Calculated properties

HSE06 hybrid DFT predicts that a Pt atom occupying a Co lattice site (14-fold site) in triclinic Ru2RhCo2Al5 in P1 (site fraction 1/6) has a substitution energy of -2.00 eV.
In the lab, bulk GaN (hexagonal, P63mc) shows a band gap of 3.36 eV (300 K). PBEsol+D3(BJ) predicts that the (110) face of rocksalt gallium mononitride (13.4 Å thick film) has a calculated band gap of 0.00 eV.
DFT-LDA predicts that the (101) face of tetragonal IrNi5Zn4 in P4/mmm (5.2 Å thick film) (remark: doubtful: the cells may differ in a second way, such as a distortion that only some of them made, so their differences needn't come from the stated change) has a work function of 4.27 eV.
Experimentally, GdSF (P4/nmm) has a band gap of 2.53 eV (optical absorption edge). PBE0 gives GdSF in P4/nmm a calculated widest gap near the Fermi level of 2.608 eV, a calculated gap between filled and empty levels of 2.608 eV and a largest spin moment on one atom of 6.982 μB.